At the HSE06 level, Ga6P3SbAs2 (Cm) shows a calculated density of 4.809 g/cc, a ⟨dNN⟩ of 2.407 Å, an a of 14.83 Å, a b-axis length of 3.981 Å, a lattice constant c of 9.517 Å and an interaxial angle β in the conventional cell of 105.9 degrees.
At the HSE06 level, rhombohedral InB3N3P (#160) (remark: without LO-TO splitting) shows a top zone-centre optical mode of 1258 cm^-1.
According to PBEsol, AuGaSTe (Cc) (remark: doubtful) has a me* of 0.25 m₀.
At the r2SCAN+rVV10 level, orthorhombic WOF3 (#63) (+2.4% biaxial strain parallel to (100), zero out-of-plane strain) (remark: doubtful: two programs disagree under rVV10) shows a distance from tungsten to the closest atom in its first coordination shell of 1.850 Å.
At the BEEF-vdW level, monoclinic Nb2CSe2 (#12) shows a mean density of states in a window of roughly ±0.4 eV centred on EF of 0.247 states/eV per atom.
According to vdW-DF3-opt1, HfGe2 (Cmcm) (-1.5% biaxial strain in the (010) plane) has a mean atomic volume of 17.2 A^3/atom. In the lab, unstrained HfGe2 (Cmcm) shows a volume of 18.03 Å³/atom (diffraction).
According to PET-OMat-S (machine-learned potential), hexagonal TaWPt6 (#187) has an E_f of -0.46 eV atom⁻¹.
At the LDA level, orthorhombic Ag2InF5 (#71) shows a me* of 0.45 m₀.
According to r2SCAN, Sr2HgO2Cl2 (C2/m) (remark: doubtful: two programs disagree under PBEsol) has a directional harmonic mean hole mass ⟨1/mh*⟩⁻¹ of 3.132 m₀.
According to r2SCAN, rhombohedral Mg2SSe (#166) (at 2.5 GPa) has a mean atomic volume of 18.3 A^3/atom.
According to PET-MAD-S 1.6 (machine-learned potential), orthorhombic Cd4STe3 (#25) has a mean atomic volume of 32.5 A^3/atom.
At the PBEsol level, tetragonal Li4SSe (#123) (remark: without LO-TO splitting) shows a top zone-centre optical mode of 484 cm^-1.
According to PBEsol, orthorhombic TiMoSi4C6 (#25) (remark: without LO-TO splitting) has a top zone-centre optical mode of 859 cm^-1.
At the HSE06 level, tetragonal GeSi11 (#115) shows a calculated Eg^dir of 1.250 eV.
According to evGW@r2SCAN, monoclinic FePTe (#14) has a calculated E_gap of 1.25 eV.
At the PET-OMat-S+D3(BJ) (machine-learned potential) level, tetragonal ScAl4N5 (#119) shows a mean atomic volume of 11.2 A^3/atom.
According to r2SCAN+SOC, orthorhombic Ag3Sb (#59) has a mean atomic volume of 19.5 A^3/atom. Experiment gives Ag3Sb (Pmmn) a volume of 19.03 Å³/atom (diffraction).
According to HISS, monoclinic Zr4Co4ZnAg (#12) has a mean atomic volume of 16.1 A^3/atom.
At the r2SCAN level, hexagonal CsCaCO3F (#187) (remark: without LO-TO splitting) shows a top zone-centre optical mode of 1473 cm^-1.
At the rVV10 level, monoclinic W2STe3 (#8) (remark: doubtful: it relaxed to a cell whose proportions differ from the given one's by over 8%) shows a mean atomic volume of 24.3 A^3/atom.
According to WC, orthorhombic BaSc2Te4 (#66) has a me* of 1.17 m₀.
At the r2SCAN level, Pd8SnGe (C2/m) shows a mean density of states in a window of roughly ±0.2 eV centred on EF of 0.401 states/eV per atom.
At the r2SCAN level, orthorhombic AcBr2I (#63) shows a speed of sound (shear waves, polycrystal) of 1.538 km/s and a θD from the mean sound velocity of 156.2 K.
According to HISS, orthorhombic PtCd2 (#63) has a calculated E_gap of 0.00 eV.